At the HSEsol level, Ta2SnS2Se4 [P3m1] shows a calculated band gap of 0.00 eV.
According to r²SCAN+rVV10, Ba2FeTaO6 [P4/mmm] (+0.8% biaxial strain in the (001) plane) (remark: not the ground state) has an electronic DOS in a window of about ±0.2 eV centered on the Fermi energy of 0.141 states/eV per atom, a spin polarisation near the Fermi level of -68.82 % and a largest atomic spin magnetic moment of 4.025 μ_B.
At the RS-DDH level, CuSrSeF [#129] (under biaxial strain of -0.75% in the (001) plane) shows a calculated direct gap E_g,dir of 2.640 eV and a median optical transition energy of 7.270 eV. Measurements on CuSrSeF (P4/nmm) find a band gap of 2.8 eV (film, UV-vis-NIR optical transmission).
According to PET-OMat-S (machine-learned potential), Fe6ZnSi [R-3m] has a formation energy per atom of -0.12 eV atom⁻¹.
According to TM, Al2Mg6Sr [#123] (+1.5% biaxial strain parallel to (001), zero out-of-plane strain) has an elastic strain energy of 3.026 meV atom⁻¹ and an average in-plane stress (tensile positive) of 1.335 GPa.
According to HSE12, FeNaO3 [#148] has a calculated band gap of 2.76 eV.
According to HSE06+D3, Sn2HfS2Se4 [#8] (+2.4% axial strain along [010] at fixed cross-section) has a calculated band gap of 1.28 eV.
According to MACE-MPA-0 (machine-learned potential), Cu2BaS2 [#139] (applied [001]–[100] shear of +1.8%) has an elastic strain energy of 0.392 meV atom⁻¹ and a shear stress τ of 0.355 GPa.
At the optPBE-vdW level, ordered Hg0.6Zn0.4S [#160] (under biaxial strain of +2% in the (11-20) plane) shows an elastic strain energy of 5.133 meV atom⁻¹ and an average in-plane stress (tensile positive) of 1.764 GPa.
According to DFT-r2SCAN, ordered MgCu2Si0.5Ge0.5S3Se [#8] has a minimum first-shell distance around Mg of 2.442 Å and a maximum distance from Mg to its first-shell neighbors of 2.582 Å.
At the GLLB-SC level, PbSiCl6 [#225] shows an electron effective mass of 0.38 m₀.
At the vdW-DF-cx level, ZnTa3 [#223] shows a mean atomic volume of 16.8 Å^3/atom.
According to DFT-r2SCAN, Pt3Mo [#221] has a density ρ of 18.35 g/cc, a nearest-neighbor distance averaged over all atoms of 2.793 Å, a lattice parameter a of 3.950 Å and a mean bond length between the Mo site and its 12 nearest neighbours of 2.793 Å.
According to DFT-r2SCAN, AgGa2S3I [Cm] has a calculated direct gap E_g,dir of 1.574 eV.
According to optPBE-vdW, BiNbSc [#139] (lattice fixed to that of ScZrBi) has a calculated band gap of 0.00 eV.
At the DFT-HSE06 level, Cu4Zn2SiGeS8 [C2] shows a mean atomic volume of 18.6 Å^3/atom.